Simulation summary

1. Ca2ScSe3 (calcium scandium selenide) (Immm, #71): rVV10 lowest optical phonon at the zone centre (negative if imaginary) 103.0 cm⁻¹
2. ordered Zr0.5Hf0.5S1.5Te0.5 (P3m1, #156), +1% biaxial strain parallel to (0001): rVV10 density of states within about 0.2 eV of the Fermi level 0.243 states/eV per atom, energy relative to the unstrained cell 1.498 meV/atom, mean in-plane stress, positive in tension 1.095 GPa
3. ordered W0.375Mo0.625 (Fmmm, #69): hybrid DFT (HSE06) computed band gap 0.00 eV
4. Ba4BiTaO8 (Cmmm): DFT-PBEsol volume 17.4 Å³ per atom
5. Pb3Ge2Se2Te3 (Imm2), on the lattice of Pb3Sn2Se2Te3: PET-MAD-S 1.6 (machine-learned potential) (remark: without LO-TO splitting) top optical phonon 153 cm⁻¹
6. Sn3Si4C3 (R3m, #160), +3% (0001) biaxial strain, out-of-plane dimension fixed: PET-OMat-S (machine-learned potential) lowest optical phonon at the zone centre (negative if imaginary) 28.99 cm⁻¹
7. intermetallic Zr5In (Cmmm, #65): SOGGA11 (remark: doubtful: the average over energy may be far from the value at the Fermi level itself, and can even change the other way) density of states within about 0.2 eV of the Fermi level 1.221 states/eV per atom
8. CdIn2SiN4 (I-42m), at 5 GPa: DSH computed smallest direct gap 2.407 eV
9. intermetallic ScAuZnAl (F-43m, #216): PBEsol+SOC elastic constant C44 58.90 GPa, Poisson's ratio (Hill average) 0.358, longitudinal speed of sound in a polycrystal 4.394 km/s, transverse speed of sound in a polycrystal 2.064 km/s, elastic Debye temperature 271.7 K
10. ordered NaVBr2.5Cl0.5 (Amm2, #38): hybrid DFT (HSE06) (remark: not the ground state) lowest optical phonon at the zone centre (negative if imaginary) -62.26 cm⁻¹
11. SiSn (Pmma): GFN1-xTB (tight binding) volume 26.9 Å³ per atom
12. NiB (Cmcm): DFT (r2SCAN) electron-phonon coupling constant λ 0.228, electrons' mean free path at 300 K 12.20 nm
13. Na2TaBiO6 (sodium tantalum bismuth oxide) (R3, #146), +1.6% (10-10) biaxial strain, out-of-plane dimension fixed: DFT-PBEsol (remark: without LO-TO splitting) top optical phonon 772 cm⁻¹
14. TaWS2Se2 (P3m1, #156), +3% (0001) biaxial strain, out-of-plane dimension fixed: HSEsol computed band gap 0.00 eV
15. YScV2O8 (I-4), -0.75% biaxial strain in the (001) plane: DD-r2SCANH computed smallest direct gap 4.721 eV
16. orthorhombic HgO, strained +1.12% in shear between [100] and [001]: rVV10 energy relative to the unstrained cell 0.056 meV/atom, shear stress 0.093 GPa
17. intermetallic Li5Ag (P-62m, #189): DFT (r2SCAN) density of states within about 0.2 eV of the Fermi level 0.375 states/eV per atom
18. AgCuNi2O4 (silver copper nickel oxide) (P-6m2, #187): optB88-vdW net moment 0.23 μB per atom
19. ordered VSi0.75Ge0.25S (I-42m, #121): rev-vdW-DF2 density of states within about 0.4 eV of the Fermi level 0.637 states/eV per atom
20. ordered Mg0.5Zn0.5Se0.25Te0.75 (P-4m2, #115): PET-OMat-S (machine-learned potential) (remark: without LO-TO splitting) top optical phonon 299 cm⁻¹
21. intermetallic TiNb2Pt (Ama2, #40): r2SCAN+SOC volume 16.8 Å³ per atom
22. Cd3S2Se (Cmc21, #36): rev-vdW-DF2 computed smallest direct gap 0.823 eV
23. LaTaO4 (I41/a): PET-OMat-S (machine-learned potential) volume 14.4 Å³ per atom [lab value: LaTaO4 (Cmc21): volume = 13.70 Å³/atom (diffraction)]
24. Zn2In2O5 (zinc indium oxide) (R3m, #160): DFT (LDA) hole mass (harmonic mean over directions) 1.614 m_e
25. ScNbS4 (scandium niobium sulfide) (P2/c, #13): DFT-PBEsol volume 20.4 Å³ per atom
26. Mo3Si4C7 (R3m, #160): SevenNet-0 (machine-learned potential) energy of formation 0.04 eV per atom
27. La3Ti3Al2C2 (lanthanum titanium aluminum carbide) (Fmmm, #69): hybrid DFT (HSE06) (remark: doubtful: the cell and its end members may not have kept one structure) energy of mixing from Ti3AlC and La3AlC in the Pm-3m structure 276.7 meV/atom
28. Ca4LaB3O10 (Cm, #8), 7.5 GPa: DFT-PBEsol lowest optical phonon at the zone centre (negative if imaginary) 27.97 cm⁻¹, mean electronic relative permittivity 3.355, long-wavelength refractive index (mean over directions) 1.832
29. FeCd2Ag (P4/mmm), +2% biaxial strain in the (001) plane: MACE-MPA-0 (machine-learned potential) volume 18.1 Å³ per atom
30. Cd2Zn3Se3TeS (Cm): DFT-PBEsol (remark: doubtful) hole mass (harmonic mean over directions) 0.521 m_e
31. SrZrO3 (strontium zirconium oxide) (Imma, #74): DD-RSH-CAM computed band gap 6.31 eV
32. MoN2 (molybdenum nitride) (P63/mmc, #194), 5 GPa: DFT-PBEsol computed band gap 1.07 eV